How well do first-principles methods describe ZnSb2O4 (P42/mbc)?

Volume. Calculations give 15.2 Å³/atom with r2SCAN+rVV10, 15.29 Å³/atom with r2SCAN+D4, 15.79 Å³/atom with HSE06, 15.56 Å³/atom with r2SCAN and 15.04 Å³/atom with HSEsol. Experiment gives 15.28 Å³/atom (diffraction).

Lattice constant a. Calculations give 8.537 Å with r2SCAN, 8.429 Å with PBEsol and 8.692 Å with PBE. Experiment gives 8.491 Å (Pb3O4 type).

Lattice constant c. Calculations give 5.958 Å with r2SCAN, 6.078 Å with PBE and 6 Å with PBEsol. Measurements give 5.932 Å (PbPb2O4 type), 5.92 Å (Pb3O4 type), 5.921 Å (diffraction) and 5.942 Å (schafarzikite type).

Highest zone-center phonon (calculated without LO-TO splitting). Calculations give 770 cm⁻¹ with HSEsol, 740 cm⁻¹ with r2SCAN and 756 cm⁻¹ with HSE06. In the lab it is 676 cm⁻¹ (micro-Raman).